Formula & Space group & Case & Theory & Remark & Result & measured \\
\hline
ilmenite NiTiO$_3$ & R$\bar{3}$ & - & LDA+U & - & net magnetic moment 0.4 μB/atom & saturation moment per atom = 0.446 μB (in a saturating field, 1.5 K, pulsed-field magnetisation) \\
Cs2USe4 & I4/mmm & - & DFT-HSE06 & without LO-TO splitting & highest zone-center phonon frequency 249 cm-1 & - \\
tetragonal W$_2$CoPtNi$_2$ & P4mm & - & vdW-DF-cx & - & computed band gap 0.0 eV & - \\
LiOsCl6 & R-3 & - & LC-ωPBE & - & computed band gap 7.2 eV & - \\
orthorhombic Au$_4$AgSb & Cmmm & - & DFT-r2SCAN & - & volume 19 Å³/atom & - \\
V7Rh & I4/mmm & -3% biaxial strain in the (001) plane & DFT (LDA) & - & computed band gap 0.0 eV & - \\
rhombohedral Nb$_2$CoNiSi$_2$ & R$\bar{3}$m & - & DFT-PBEsol & - & elastic constant C33 250.5 GPa; elastic constant C44 58.15 GPa; Poisson's ratio (Hill average) 0.358; longitudinal speed of sound in a polycrystal 6.224 km/s; transverse speed of sound in a polycrystal 2.929 km/s; elastic Debye temperature 397.4 K & - \\
cubic FrKScAgCl$_6$ & F$\bar{4}$3m & - & TM & - & volume 28 Å³/atom & - \\
monoclinic SnPtO$_4$ & P2/m & - & DFT-PBEsol & - & hole mass (harmonic mean over directions) 1.921 m_e; shear modulus (Hill average) 89.83 GPa; Young's modulus (Hill average) 233.4 GPa; Poisson's ratio (Hill average) 0.299; longitudinal speed of sound in a polycrystal 5.864 km/s & - \\
tetragonal ScNbMnFe & P4$_2$/mmc & biaxially strained by +1.5% in the (001) plane & DFT-PBEsol & - & net magnetic moment 0.1 μB/atom & - \\
trigonal AgAl$_5$ & P$\bar{3}$m1 & - & EAM (force field) & - & bulk modulus 87 GPa & - \\
tetragonal MnRu$_3$Al$_2$ & P4/mmm & - & SevenNet-l3i5 (machine-learned potential) & not the ground state & bulk modulus 218 GPa & - \\
orthorhombic KNaBi$_2$Ti$_4$O$_{12}$ & Amm2 & - & DFT-PBEsol & doubtful: it relaxed to a cell whose proportions differ from the given one's by over 8% & volume 12 Å³/atom & - \\
cubic Sc$_3$Al & Pm$\bar{3}$m & - & vdW-DF2 & - & density of states within about 0.2 eV of the Fermi level 1.507 states/eV per atom; mean Fermi velocity 2.130 10⁵ m/s; shear modulus (Hill average) 38.80 GPa; Young's modulus (Hill average) 96.43 GPa; elastic constant C11 102.2 GPa; elastic constant C12 42.61 GPa & - \\
monoclinic Re$_2$SiGe & P2$_1$ & - & DFT-r2SCAN & - & bulk modulus 245 GPa & - \\
monoclinic C$_{12}$H$_{12}$Se$_4$ & C2/m & pressurized to 4.5 GPa & HSE06+D3 & - & computed smallest direct gap 2.095 eV & - \\